DFT-PBE run on CeCu2Si2 in I4/mmm finished: atomic volume = 16.4 A^3/atom; vs experimental value: volume = 16.59 Å³/atom (198 K, diffraction)
vdW-DF-cx run on CaCl2-type calcium dibromide finished: atomic volume = 32.0 A^3/atom; vs experimental value: volume = 32.74 Å³/atom (diffraction)
DFT-PBEsol run on thallous oxide in R-3m finished: atomic volume = 22.4 A^3/atom; vs experimental value: volume = 22.51 Å³/atom (diffraction)
revPBE+D3 run on 1T-NiTe2 in P-3m1 (remark: D3 may have made this false) finished: atomic volume = 21.2 A^3/atom; vs experimental value: volume = 22.94 Å³/atom (diffraction)
r²SCAN+rVV10 run on CsCl-type CsAu in Pm-3m finished: atomic volume = 36.8 A^3/atom; vs experimental value: volume = 38.71 Å³/atom (diffraction)
LAK run on orthorhombic diarsenic pentoxide finished: atomic volume = 12.4 A^3/atom; vs experimental value: volume = 12.07 Å³/atom (diffraction)
DFT-HSE06 run on CdS4Sc2 in Fd-3m finished: atomic volume = 22.4 A^3/atom
optB88-vdW run on rocksalt strontia finished: atomic volume = 17.2 A^3/atom; vs experimental value: volume = 17.01 Å³/atom (diffraction)
DFT-PBEsol run on hexagonal rhenium diboride finished: atomic volume = 9.0 A^3/atom; vs experimental value: volume = 9.08 Å³/atom (diffraction)
PET-OMat (a learned potential that was trained on PBE), at its own relaxed structure and not DFT's run on monoclinic cadmium metasilicate finished: atomic volume = 13.3 A^3/atom; vs experimental value: volume = 12.62 Å³/atom (293 K, diffraction)
optB86b-vdW run on colquiriite-type lithium strontium aluminum fluoride finished: atomic volume = 12.8 A^3/atom
r²SCANh run on Ba2InSbSe5 in Cmc21 finished: atomic volume = 30.5 A^3/atom; vs experimental value: volume = 29.56 Å³/atom (153 K, diffraction)
optB86b-vdW run on PtHg2 in P4/mmm finished: atomic volume = 22.4 A^3/atom; vs experimental value: volume = 21.33 Å³/atom (diffraction)
r²SCAN+U run on h-YMO in P63cm finished: atomic volume = 12.4 A^3/atom; vs experimental value: volume = 12.37 Å³/atom (180 K, diffraction)
BEEF-vdW run on Ni3Ta in P21/m finished: atomic volume = 12.5 A^3/atom; vs experimental value: Ni3Ta (Pmmn): volume = 12.22 Å³/atom (diffraction)
revTPSS run on chromium heminitride in P-31m finished: atomic volume = 9.7 A^3/atom; vs experimental value: volume = 9.97 Å³/atom (diffraction)